DFT results

Sc2AlGaN4 in P3m1
functional: DFT-PBEsol
m_h* (harmonic average over directions): 4.195 m_0

Sr2RuSnO6 in I4/m, +1.2% uniaxial strain along [100]
functional: DFT-PBE
remark: not the ground state
magnetic moment: 0.2 Bohr magnetons per atom

PbGe2C in P3m1, at 4 GPa
functional: r2SCAN+rVV10
density of states N(E) averaged over approximately E_F ± 0.2 eV: 0.414 states/eV per atom
Fermi-surface average of v_F: 7.969 10⁵ m/s

InGa3Te2Se2 in P3m1
functional: DFT (LDA)
cell volume per atom: 28 A^3/atom

NaAlI4, 2D slab
functional: RPBE
EA: 4.1 eV

ordered Mg0.5Zn0.5O in Pmc21, [100] axis strained uniaxially by -0.8%
functional: DFT (LDA)
average electron effective mass: 0.27 m_0

SrZn2N2 in P2/m
functional: rev-vdW-DF2
calculated bandgap energy: 0.0 eV
measured: SrZn2N2 (P-3m1): band gap 1.6 eV (powder)

Sc6Y2CN in Fm-3m, keeping the Sc6In2CN lattice
functional: DFT-PBE
density of states N(E) averaged over approximately E_F ± 0.2 eV: 1.507 states/eV per atom

KAuS5 in Ibam, sheared by +2.4% between the [010] and [001] axes
functional: DFT-PBE
remark: doubtful: the differences between the cells may be largely numerical noise or rounding
m_h* (harmonic average over directions): 1.795 m_0

scheelite-type NaO4I in I41/a, +3% biaxial strain in the (001) plane, other dimensions held
functional: DFT-PBE
remark: doubtful
m_h* (harmonic average over directions): 6.207 m_0

Mn2ZrTiO6 in R3, (0001)-plane biaxial strain: +3.6%, cell clamped out of plane
functional: DFT-PBEsol
remark: not the ground state
magnetic moment: 1.0 Bohr magnetons per atom

Ga2AlBSb4 in Cm
functional: DFT-r2SCAN
unit-cell edge length a: 13.88 angstrom
cell parameter along the b axis: 4.180 angstrom
unit-cell parameter c: 7.308 angstrom
ρ: 5.278 g cm⁻³
average distance from each atom to its closest neighbor: 2.480 angstrom
β angle of the conventional unit cell: 99.70 degrees